Q: What does r²SCAN give for Ti5W4Al2B4C5 (P63/mmc)?
A: The E_f is -0.68 eV per atom.

Task: estimate the r²SCAN result for Hf2NbC2 (C2/c).
Answer: E_f -0.80 eV per atom

Q: What does r²SCAN give for trigonal hafnium titanium oxide HfTi2O6(11-22) (P-31m)?
A: The surface energy per unit area is 1.19 J m⁻².

Q: What does r²SCAN give for chalcopyrite CuBTe2?
A: The r2SCAN-calculated ε_inf is 11.19.

Task: estimate the HSE06 with spin-orbit coupling where it matters, averaged at 300 K, over all directions result for MgBe3TeSe3 (Pmn21) (carriers: holes).
Answer: average hole effective mass (HSE06) 0.82 m_e

Task: estimate the r²SCAN result for orthorhombic NbFe10Co16Ni8Ga13 (Pmm2).
Answer: crystallographic density D_x 8.67 g cm⁻³, formation energy with respect to competing phases 45 meV per atom, cohesive energy of the solid 4.49 eV per atom and electronic density of states at the Fermi level N(E_F) 0.34 per eV per atom

Q: What does r²SCAN give for chromatite (CaCrO4)?
A: The bulk modulus K is 80 GPa.
As measured, it has a bulk modulus of 103.7 GPa (powder, energy-dispersive X-ray diffraction in a diamond anvil cell).

Task: estimate the r2SCAN+rVV10 result for orthorhombic lutetium yttrium sulfide LuYS3 (Pnma).
Answer: magnetization M 0.00 μ_B/atom

Q: What does r²SCAN give for monoclinic Si7C7H9 (C2/m)?
A: The volume per atom is 10.8 Å3/atom.

Q: What does r2SCAN+U give for tetragonal ZnB2O4 (I-4)?
A: The calculated band-gap energy is 5.60 eV.

Task: estimate the r2SCAN+D4 result for AuGe16F31 (P1).
Answer: modulus of rigidity (G) 8 GPa and Young's modulus (Y) 21 GPa

Q: What does HSEsol give for Mg6Zn7InTe7Se7 (P1)?
A: The crystallographic density D_x is 4.69 g cm⁻³ and the formation energy with respect to competing phases is 66 meV per atom.